* γ-tungsten trioxide, -0.8% (001) biaxial strain: DFT (PBE) volume 14 Å³/atom [measured: unstrained WO3 (P21/c): volume 13.22 Å³/atom (diffraction)]
* KAgWCl6 in F-43m, #216: SevenNet-0 (machine-learned potential) volume 26 Å³/atom
* Y2AlGaN4 in Pm, #6: DFT (PBE) volume 15 Å³/atom
* La2SSe2 in P-6m2, #187: DFT (PBEsol) volume 34 Å³/atom
* InGaSe3 in P63/mmc, #194: PET-MAD-S 1.6+D3(BJ) (machine-learned potential) volume 25 Å³/atom
* HfIr2NiSi4 in Pm: DFT (PBE) volume 15 Å³/atom
* Sc4In3N7 in C2/m, #12: r2SCAN meta-GGA volume 12 Å³/atom
* α-tin, under uniaxial strain of -1.6% in the [001] direction: PET-OMAD-S (machine-learned potential) volume 35 Å³/atom [measured: unstrained Sn (Fd-3m): volume 34.19 Å³/atom (diffraction)]
* FeCoB2 in Pmc21: DFT (PBEsol) volume 8 Å³/atom
* ZnCd2Hg3S3Te3 in Cm, #8, +1% (001) biaxial strain: DFT (PBEsol) volume 29 Å³/atom
* AuIn in Fm-3m: DFT (PBE) volume 24 Å³/atom
* In3GaTe4 in Pm: PET-MAD-S 1.6+D3(BJ) (machine-learned potential) volume 34 Å³/atom
* 2H-silicon carbide, -0.75% (0001) biaxial strain: EDIP (force field) volume 10 Å³/atom [measured: unstrained SiC (P63mc): volume 10.34 Å³/atom (diffraction)]
* In3PAsSb in P3m1, #156: DFT (PBEsol) volume 29 Å³/atom
* Pd3Ag3Sn2 in Pmm2, #25: DFT (PBEsol) volume 17 Å³/atom
* Li2Co3F8 in R-3m, at 2 GPa: rev-vdW-DF2 volume 11 Å³/atom